With PBEsol+D3(BJ), we obtain for Al2SeS [R3m] an average volume per atom of 21.9 Å³ per atom.
Experimentally, unstrained LiAlSi (F-43m) has a volume of 17.38 Å³/atom (diffraction). With PBEsol, we obtain for LiAlSi [F-43m] (+2% biaxial strain in the (110) plane) an average volume per atom of 17.8 Å³ per atom.
When Rh (Fm-3m) at ambient pressure is measured, the volume is 13.75 Å³/atom (diffraction). Calculations on Rh (15 GPa) with PET-OMAD-S (machine-learned potential) yield an average volume per atom of 12.9 Å³ per atom.
Experiment gives Na2Te (Fm-3m) a volume of 32.60 Å³/atom (diffraction). Calculations on antifluorite Na₂Te with PBE yield an average volume per atom of 32.8 Å³ per atom.
When AlAs (F-43m) is measured, the volume is 22.67 Å³/atom (diffraction). With LAK, we obtain for AlAs an average volume per atom of 23.5 Å³ per atom.
Experiment gives unstrained La2O2S (P-3m1) a volume of 19.70 Å³/atom (diffraction). With PBEsol, we obtain for hexagonal La₂O₂S [P3̄m1] ((0001) plane strained biaxially by +0.8%) an average volume per atom of 19.4 Å³ per atom.
With r²SCAN, we obtain for GaAl₂N₃ [I4/mmm] ((100) plane strained biaxially by -1.5%) an average volume per atom of 8.4 Å³ per atom.
As measured, AlN (P63mc) has a volume of 10.43 Å³/atom (diffraction). With SevenNet-0 (machine-learned potential), we obtain for zinc-blende AlN an average volume per atom of 10.6 Å³ per atom.
In the lab, Zr2N2S (P-3m1) at ambient pressure shows a volume of 14.43 Å³/atom (diffraction). With PET-OMAD-S (machine-learned potential), we obtain for Zr2N2S [P-3m1] (at 8 GPa) an average volume per atom of 13.6 Å³ per atom.
When SiC (P63mc) at ambient pressure is measured, the volume is 10.34 Å³/atom (diffraction). With MEAM (force field), we obtain for 2H-SiC [P63mc] (at 10 GPa) an average volume per atom of 9.9 Å³ per atom.
Measurements on K2Te (Fm-3m) find a volume of 45.15 Å³/atom (diffraction). Calculations on K₂Te [Fm3̄m] with PBEsol yield an average volume per atom of 44.3 Å³ per atom.
As measured, unstrained TiC (Fm-3m) has a volume of 10.13 Å³/atom (diffraction). With MEAM (force field), we obtain for rock-salt TiC [Fm3̄m] ((001) plane strained biaxially by +1.2%) an average volume per atom of 11.0 Å³ per atom.
With PBE, we obtain for cubic Rb₂Te an average volume per atom of 53.0 Å³ per atom.
With PET-OMat-S (machine-learned potential), we obtain for Ti₂AlCu [P4mm] an average volume per atom of 15.3 Å³ per atom.
With LDA, we obtain for AlBNP [P3m1] an average volume per atom of 11.3 Å³ per atom.
As measured, HfMo2 (Fd-3m) has a volume of 17.97 Å³/atom (diffraction). Calculations on HfMo₂ [Fd3̄m] with PBEsol yield an average volume per atom of 17.5 Å³ per atom.
As measured, unstrained OsB2 (Pmmn) has a volume of 9.14 Å³/atom (diffraction). Calculations on RuB2-type OsB₂ ((010) plane strained biaxially by +1.2%) with PBE yield an average volume per atom of 9.4 Å³ per atom.
As measured, unstrained CaO (Fm-3m) has a volume of 13.95 Å³/atom (298 K, diffraction). Calculations on rock-salt CaO [Fm-3m] (+1.6% uniaxial strain along [111]) with PET-MAD-S 1.6+D3(BJ) (machine-learned potential) yield an average volume per atom of 13.7 Å³ per atom.
Calculations on SrLi [Pm3̄m] with PBEsol+D3(BJ) yield an average volume per atom of 34.1 Å³ per atom.
With GFN1-xTB (tight binding), we obtain for ordered Ga₀.₅Al₀.₅P [P3m1] an average volume per atom of 21.9 Å³ per atom.
With PBE, we obtain for CsCl-type RuSi [Pm3̄m] an average volume per atom of 12.7 Å³ per atom.
Calculations on TiSi₃C₄ [P4̄m2] ((001) plane strained biaxially by +1%) with PET-OMat-S (machine-learned potential) yield an average volume per atom of 11.3 Å³ per atom.
Experimentally, PtGa2 (Fm-3m) has a volume of 17.21 Å³/atom (diffraction). Calculations on fluorite-type PtGa₂ [Fm3̄m] with PBE yield an average volume per atom of 18.2 Å³ per atom.
With PET-OMAD-S (machine-learned potential), we obtain for CaAl2Si2-type BaMg₂As₂ an average volume per atom of 26.5 Å³ per atom.